Calculated properties

Formula & Symmetry & Case & Theory & Remark & Computed Eg^dir [eV] & lab value \\
\hline
CdHg3Zn4Te8 & #156 & - & HSE06 & - & 0.784 & - \\
RbY2InS4 & #187 & (11-20) in-plane biaxial strain of -2% & TASK & - & 3.185 & - \\
NaAlSe2 & #5 & - & HSE06 & - & 3.779 & - \\
pyrite-type SiO2 & #205 & - & PBE0 & - & 7.402 & SiO2 (P42/mnm): optical gap = 8.75 eV (single crystal, 290 K, optical absorption threshold) \\
Cs2Ac2SeS3 & #6 & uniaxial strain ε = -0.8% along [100] & HSE06 & - & 3.428 & - \\
Ca3Sc2O6 & #139 & - & LDA & - & 2.804 & - \\
Ca2LaAgF8 & #139 & - & RS-DDH & - & 7.991 & - \\
PbCdSn2Se4 & C2/m & - & LDA & doubtful: the gap is so narrow that the bands may be crossed or inverted & 0.301 & - \\